compound & space group & system & functional & remark & result & observed \\
\hline
Al$_{6}$MoTi & #12 & - & DFT (LDA) & - & N(E) within ~0.4 eV of E$_{F}$ 0.318 states/eV per atom & - \\
Ca$_{3}$BN$_{3}$ & #123 & (110) surface plane, 10.1 Å film & DFT-PBE & - & mean nearest-neighbour (NN) spacing 1.895 Å; vertical distance between the film's topmost and bottommost nuclei 7.597 Å; shortest nearest-neighbor distance 1.355 Å & - \\
Ge & - & (001) surface plane, 8.6 Å film, hydrogen-capped & HSEsol & - & electron affinity (EA) 3.40 eV & - \\
FeNi$_{3}$ & #139 & - & DFT-PBE & - & N(E) within ~0.2 eV of E$_{F}$ 1.013 states/eV per atom; Fermi velocity averaged over the Fermi surface 2.383 10⁵ m/s; spin polarization near the Fermi level -68.25 %; largest atomic spin magnetic moment 2.839 μ_B & FeNi3 (Cu3Au type, Pm-3m): ordered moment = 2.97 μB (for Fe, ordered, neutron diffraction) \\
trigonal Te & P3121 & (0001) surface, 15.9 Å film & DFT-PBE & - & work function Φ 4.63 eV & Te (P3121): work function = 4.95 eV \\
In$_{3}$P$_{2}$As & #156 & (11$\bar{2}$0) surface plane, 4.2 Å film & DFT (LDA) & - & calculated lowest direct bandgap 1.738 eV & - \\
In2PAs & I-42d & (110) surface, 8.5 Å film & DFT-PBEsol & - & E$_{vac}$ − E$_{VBM}$ 5.07 eV & - \\
InCs$_{6}$As$_{3}$ & #11 & substitutional Cd impurity at the In site (Cd$_\text{In}$), 1 in 4 & DFT-PBE & - & unit-cell parameter a 10.88 Å; b-axis length 6.453 Å; unit-cell edge length c 12.41 Å; average nearest-neighbor distance at the 3-coordinate dopant site 2.700 Å; relative change in mean atomic volume -0.101 % & - \\
WAu$_{2}$S$_{4}$ & #111 & 2D form, 1 layer & MACE-MPA-0+D3(BJ) (machine-learned potential) & - & E$_{form}$ -0.09 eV per atom & - \\
ordered Ge$_{0.25}$Si$_{0.75}$ & #10 & (001) surface plane, 6.8 Å film, hydrogen-capped & DFT-PBE & - & calculated lowest direct bandgap 1.059 eV & - \\
SnK$_{2}$O$_{3}$ & #62 & - & SevenNet-0+D3(BJ) (machine-learned potential) & - & cell volume per atom 17.7 A^3/atom & volume = 17.66 Å³/atom (diffraction) \\
hexagonal La$_{2}$O$_{3}$ & #164 & (11$\bar{2}$0) surface plane, 7.8 Å film & DFT-PBEsol & - & electron affinity (EA) 1.21 eV & La2O3 (P-3m1): electron affinity = 1.9 eV \\
GaAl3N4 & P-43m & C substituting for N, 1 in 16 & DFT-PBEsol & - & energy of substitution 4.84 eV & - \\
ordered Hf$_{0.5}$Ti$_{0.5}$Se$_{2}$ & #12 & 2D form, 3 layers & PBE+D3(BJ) & - & work function Φ 5.31 eV & - \\
BiSb$_{3}$Te$_{6}$ & #8 & - & revPBE+D3(BJ) & - & calculated band gap E$_{g}$ 0.00 eV & BiSb3Te6 (alloy, R-3m): band gap = 0.17 eV (FTIR absorption edge) \\
GaInSSe & #186 & - & PBE+D3(BJ) & - & calculated lowest direct bandgap 0.595 eV & - \\
ordered MoS$_{1.25}$Se$_{0.75}$ & #156 & neutral Se-on-Mo antisite defect (Se$_\text{Mo}$) (site 4 of 4), 36-atom cell & RPBE & doubtful & total magnetic moment per cell 0.242 μ_B; largest atomic spin magnetic moment 0.097 μ_B & - \\
AlGaNAs & #156 & neutral Ga monovacancy (V$_\text{Ga}$) (4-fold site), 32-atom cell, from the pure elements & PET-OMat-S (machine-learned potential) & - & formation enthalpy 0.35 eV & - \\
In2Ga2AlP5 & R3m & (11-20) surface, 4.0 Å film & DFT-PBEsol & - & γ$_{surf}$ 0.62 J/m2 & - \\
Ti5Ga4 & P63/mcm & neutral Ga vacancy (8-fold site), 36-atom cell & DFT-r2SCAN & - & average outward displacement of the defect's nearest neighbors -0.076 Å; largest host-atom relaxation distance 0.089 Å & - \\
TiSi & #65 & (100) surface plane, 9.0 Å film & DFT (LDA) & doubtful: it includes the strain energy of another functional's geometry & γ$_{surf}$ 2.01 J/m2 & - \\
Rb2ClI & P4/mmm & (110) surface, 5.8 Å film & DFT-PBEsol & - & γ$_{surf}$ 0.14 J/m2 & - \\
AuLa & #63 & (010) surface plane, 11.4 Å film & DFT-r2SCAN & - & N(E) within ~0.2 eV of E$_{F}$ 0.904 states/eV per atom & - \\
Bi$_{4}$Sb$_{2}$S$_{9}$ & - & 2D form & DFT-r2SCAN & doubtful: it includes the strain energy of another functional's geometry & E$_{form}$ -0.34 eV per atom & - \\